Calculated properties

When monoclinic Al2TaNbO8 (Cm, No. 8) is calculated with RPBE (remark: doubtful: it includes the strain energy of another functional's geometry), the heat of formation is -2.67 eV/atom.
We ran GGA-PBE on a (11-20)-oriented rhombohedral IGZO surface (R3m, No. 160) (5.0 Å thick layer) and found that its average nearest-neighbor distance is 1.957 angstrom, its film thickness t from the outermost nuclear positions is 3.598 angstrom and its minimum atomic pair distance r_min is 1.857 angstrom.
We ran PBE+rVV10L on a (111)-oriented alpha-iron surface (8.9 Å thick layer) and found that its work function is 4.08 eV. In experiments on it, the work function is 4.81 eV ((111) face).
When tetragonal LaPt2GeSi (P4/nmm, No. 129) is calculated with GGA-PBE, the atomic volume is 19.2 Å³/atom.
When Sb substituting for Ir (site 2 of 2) in RuIr3O8 (Cmmm) (1 in 6) is calculated with GGA-PBE, the density of states within about 0.4 eV of the Fermi energy is 0.452 states/eV per atom.
We ran GGA-PBEsol on a (110)-oriented orthorhombic disilicon dinitride oxide surface (Cmc21, No. 36) (4.7 Å thick layer) and found that its calculated energy band gap is 3.39 eV.
When a neutral missing Zn atom in rhombohedral Mg4ZnO5 (R-3m, No. 166) (cell size N_atoms = 40) is calculated with LDA, the calculated width of the largest electronic gap close to E_F is 3.492 eV and the calculated energy gap between occupied and unoccupied states is 0.000 eV.
When the (100) surface of SnPb2S3 (Immm) (8.3 Å film) is calculated with PET-OMAD-S (machine-learned potential), the surface energy γ is 0.31 J/m2.
We ran LDA on a (010)-oriented orthorhombic RbCuBr3 surface (Pbcn, No. 60) (18.3 Å thick layer) (remark: not the ground state; doubtful: it includes the strain energy of another functional's geometry) and found that its surface energy γ is 0.19 J/m2.
When a neutral missing Al atom (site 2 of 2) in trigonal InAl2BP4 (P3m1, No. 156) (cell size N_atoms = 32) is calculated with GGA-PBE (remark: doubtful), the net spin magnetic moment per cell is 0.469 μ_B and the maximum spin magnetic moment on a single atom is 0.042 μ_B.
When Pt on the Cu site (site 2 of 2) in orthorhombic Ni3Cu3Sn2 (Pmm2, No. 25) (site fraction 1/12) is calculated with GGA-PBE, the density of states within about 0.4 eV of the Fermi energy is 0.533 states/eV per atom.
When a neutral missing Zr atom in hexagonal Be5Zr (P6/mmm, No. 191) (54-atom simulation cell, Zr-rich chemical potentials) is calculated with MACE-MPA-0 (machine-learned potential), the ΔE_f is 3.59 eV.
When InBi (P63/mmc) is calculated with GGA-PBE, the heat of formation is 0.08 eV/atom.
When In on the Mg site (next to 10 Mg and 2 Sb) in orthorhombic Mg6CuSb (Amm2, No. 38) (dopant: In, 4.17%) is calculated with r²SCAN, the density of states within about 0.4 eV of the Fermi energy is 0.308 states/eV per atom.
We ran PET-OMat-S (machine-learned potential) on a (010)-oriented Pt2Mo-type VNi2 surface (8.8 Å thick layer) and found that its surface energy γ is 2.81 J/m2.
We ran GGA-PBE on a (010)-oriented orthorhombic NbMo surface (Cmmm, No. 65) (9.2 Å thick layer) and found that its surface energy γ is 2.45 J/m2.
When tetragonal Sn2PbO4 (P42/mbc, No. 135) is calculated with optB86b-vdW (remark: doubtful: the gap is so narrow that the bands may be inverted), the effective mass of electrons is 0.24 m_0.
We ran HSE06@PBE on a (11-20)-oriented hexagonal aluminum monoxycarbide surface (P-6m2, No. 187) (6.9 Å thick layer) and found that its valence band maximum below the vacuum level is 5.87 eV.
We ran GGA-PBEsol on a (11-20)-oriented rhombohedral Hg3Zn2SeTe4 surface (R3m, No. 160) (6.6 Å thick layer) and found that its EA is 4.02 eV.
We ran GGA-PBE on a (100)-oriented monoclinic IrCoGeSi surface (P21, No. 4) (9.3 Å thick layer) and found that its average nearest-neighbor distance is 2.338 angstrom, its film thickness t from the outermost nuclear positions is 8.492 angstrom and its minimum atomic pair distance r_min is 2.271 angstrom.
We ran revTPSS on MoV4Si3 (I4/mcm) and found that its density of states within about 0.4 eV of the Fermi energy is 0.710 states/eV per atom.
We ran MACE-MPA-0 (machine-learned potential) on rhombohedral zinc silicon nitride (R3m, No. 160) and found that its polycrystalline shear modulus in the Voigt-Reuss-Hill approximation is 86.77 GPa, its VRH Young's modulus is 221.1 GPa, its stiffness matrix element C11 is 294.4 GPa, its stiffness matrix element C12 is 105.5 GPa, its stiffness matrix element C13 is 75.48 GPa and its stiffness matrix element C33 is 368.4 GPa.
When orthorhombic Sn2SiGeO8 (Immm, No. 71) is calculated with r²SCAN+rVV10, the effective mass of electrons is 0.27 m_0.
We ran revPBE on a (110)-oriented zinc-blende cadmium telluride surface (F-43m, No. 216) (6.9 Å thick layer) and found that its calculated minimum direct energy gap is 1.795 eV. When bulk CdTe (β, F-43m) is measured, the band gap is 1.44 eV (300 K).